Computed values

r²SCAN run on RbTi2F9 [C2/c] finished: volume per atom = 16 Å³/atom
HSE06+D3 run on AuI [P4/nmm] finished: volume per atom = 28 Å³/atom [measured: AuI (P42/ncm): volume 32.48 Å³/atom (diffraction)]
r²SCAN run on Mg2Pd5CdPb2 [R3m] finished: volume per atom = 18 Å³/atom
r²SCAN run on Pt2AgGa [I4/mcm] finished: volume per atom = 15 Å³/atom
r2SCAN+D4 run on HgICl [Pmm2] finished: volume per atom = 35 Å³/atom
r²SCAN run on BaRh2P2 [I4/mmm] finished: volume per atom = 20 Å³/atom
r²SCAN run on SrTl3 [P63/mmc] finished: volume per atom = 30 Å³/atom
r²SCAN run on ZrBrCl [C2/m] finished: volume per atom = 25 Å³/atom
r2SCAN+rVV10 run on ordered Cd0.75Zn0.25Te [I-42m] finished: volume per atom = 33 Å³/atom
r²SCAN run on AgCrGeS4 [P2/m] finished: volume per atom = 21 Å³/atom
r²SCAN run on CsWO3F [Pmn21] finished: volume per atom = 17 Å³/atom
r²SCAN run on Ru3OsB8 [Pmm2] finished: volume per atom = 9 Å³/atom
r2SCAN+rVV10 run on La2SiICl [C2/m] finished: volume per atom = 32 Å³/atom
optB86b-vdW run on Be(NH2)2 [I-42d] finished: volume per atom = 7 Å³/atom
r²SCAN run on BaSeS3 [R3m] finished: volume per atom = 27 Å³/atom
r²SCAN run on NaBiTi2O6 [P21] finished: volume per atom = 12 Å³/atom